| Formula | Symmetry | System | Theory | Remark | Result | measured |
|---|---|---|---|---|---|---|
| Bi2NiGaO6 | R3, #146 | - | r2SCAN | - | ΔEf -1.35 eV per atom | - |
| ZnInGaO4 | R3m, #160 | Pt atom occupying an In lattice site | r2SCAN with HSE06 band edges | further charges may be stable | photoluminescence linewidth at room temperature for recombination of a valence-band hole with the defect in charge state 0 0.68 eV | - |
| NH4CsF2 | Pnma, #62 | interstitial F, in equilibrium with the phases into which the crystal would decompose | r2SCAN with HSE06 band edges | - | formation energy (EF = Eg/2) 2.09 eV | - |
| open-framework Si (Si24) | Cmcm | self-trapped hole | r2SCAN | no self-trapped carrier was found | trapping energy E_trap 0.00 eV | - |
| Mg6SnO8 | Fm-3m, #225 | missing O atom, site 24e at 0.24 0 0 | r2SCAN with HSE06 band edges | further charges may be stable; The perfect crystal gains by a distortion that a defect or a carrier set off in another calculation, so it is probably unstable at 0 K, and these numbers are for the undistorted form | (+2/+1) level relative to the valence band maximum 2.19 eV; (+2/+1) level's depth below the conduction band minimum 3.38 eV; (+1/0) level relative to the valence band maximum 2.84 eV; (+1/0) level's depth below the conduction band minimum 2.73 eV | - |
| Ni2FeO2(BO3) | Pbam | - | r2SCAN+U | - | volume per atom 9.4 Å3/atom | volume = 9.38 Å³/atom (diffraction) |
| KNaThF6 | P-3, #147 | (10-10) slab, F termination above a half layer of Na and F, from the bulk band edges | HSE06 | - | conduction band minimum below the vacuum level -0.04 eV | - |
| Nb2S9 | P-1 | As on S's site, site 2i at 0.01 0.58 0.79 | HSE06 | further charges may be stable | (0/−1) level relative to the valence band maximum 0.81 eV; (0/−1) level's depth below the conduction band minimum 1.23 eV | - |
| SrCa3Hf4O12 | Pm, #6 | Li atom occupying a Ca lattice site, site 1b at 0.98 0.5 0.91, in the growth that favours it most | r2SCAN with HSE06 band edges | - | formation energy in the +2 charge state with the Fermi level at the valence band maximum 1.02 eV; formation energy in the 0 charge state with the Fermi level at the valence band maximum 1.97 eV; formation energy in the -1 charge state with the Fermi level at the valence band maximum 2.99 eV | - |
| Föppl-structure Li2O2 | - | C atom occupying an O lattice site | r2SCAN with HSE06 band edges | further charges may be stable | zero-phonon energy for electron capture at a centre of charge +1 3.31 eV; reorganisation energy λ for electron capture by a centre of charge +1 1.72 eV; mean phonon energy Eph for capture of an electron by the +1 charge state 108 meV; lower limit of the Huang-Rhys parameter for electron capture at q = +1 15.9; classical CC-diagram barrier to nonradiative electron trapping by a defect of charge +1 0.37 eV; peak photon energy emitted if electron capture by the +1 charge state is radiative 1.59 eV | - |
| Sc2MoO6 | P42/mnm | (110) surface, ending in O over 2 O, from the bulk band edges | r2SCAN | - | ionization energy 7.26 eV | - |
| Co3MnO8 | R-3m | - | r2SCAN+U+rVV10 | - | energy above the convex hull 175 meV/atom; density 4.95 g/cc | - |